Within r2SCAN+rVV10, triclinic C20H36NiS8 (P-1) is found to have a modulus of rigidity (G) of 5.0 GPa, an E-modulus of 12.8 GPa, a Poisson coefficient of 0.29, a ρ_calc of 1.48 g cm⁻³, a hydrostatic bulk modulus of 8.8 GPa and a universal anisotropy factor A_U of 7.8.

Within r²SCAN, orthorhombic Cu5Pt6Zr (Cmmm) is found to have a plasma energy ħω_p of 5.21 eV, an rms Fermi velocity ⟨v_F²⟩^(1/2) of 6.44 ×10⁵ m/s, a product of electrical resistivity ρ and carrier mean free path λ of 12.1 ×10⁻¹⁶ Ω m², a plasma frequency along the direction where it is lowest of 4.63 eV, a max. plasma freq. of 5.62 eV and a ρλ product along the best axis of 10.4 ×10⁻¹⁶ Ω m².

Within r²SCAN, orthorhombic Nd2SnZn5 (Cmcm) is found to have a mean atomic volume of 20.6 Å^3/atom. As measured, Nd2SnZn5 (Cmcm) has a volume of 20.81 Å³/atom (200 K, diffraction).

Within r²SCAN, monoclinic GdSSe (P21/c) is found to have a formation energy from the elements of -1.90 eV/atom.